First-principles data

Task: estimate the r2SCAN meta-GGA result for chalcostibite CuSbS2 (Pnma).
Answer: lowest q = 0 optical phonon frequency ν_opt (minus sign if imaginary) 35.18 cm-1, average lattice thermal conductivity at 300 K 3.234 W/mK and isotopically pure lattice thermal conductivity κ_pure at 300 K, averaged over x, y and z 3.244 W/mK
As measured, it has a thermal conductivity of 1.5 W/(m K) (300 K).

Q: What does HSE06+D3(BJ) give for Hf2Zr2Se4STe3 (Pm, no. 6)?
A: The E_f is -1.4 eV atom⁻¹.

Q: What does HISS give for VCr3B2 (Fmm2, no. 42)?
A: The atomic volume is 9 Å^3/atom.

Task: estimate the DFT-LDA result for InAl2NP2 (P3m1, no. 156) (under 16 GPa).
Answer: calculated min. direct gap 0.249 eV

Q: What does GGA-PBEsol give for Ba2SrSc (Pmmm)?
A: The density ρ is 3.895 g/cc, the mean nearest-neighbour distance is 3.831 Å, the cell parameter a is 4.518 Å, the unit-cell edge length b is 6.187 Å, the c lattice constant is 6.210 Å and the Sc-site bond length averaged over the 8 nearest neighbours is 3.835 Å.

Q: What does r2SCAN meta-GGA give for HfNi2Si2 (I4/mmm, no. 139) ([001] axis strained uniaxially by +2%)?
A: The calculated bandgap is 0.0 eV.

Q: What does MACE-MPA-0+D3(BJ) (machine-learned potential) give for NaFeO6Br (P312, no. 149) (remark: doubtful: it relaxed to a cell whose proportions differ from the given one's by over 8%; without LO-TO splitting)?
A: The maximum zone-center phonon frequency (no LO-TO splitting) is 608 cm-1.

Task: estimate the HSE06 hybrid DFT result for MgPtZnIn (F-43m, no. 216).
Answer: near-Fermi-level density of states (DOS, window half-width ≈ 0.2 eV) 0.231 states/eV per atom and average vF 13.61 10⁵ m/s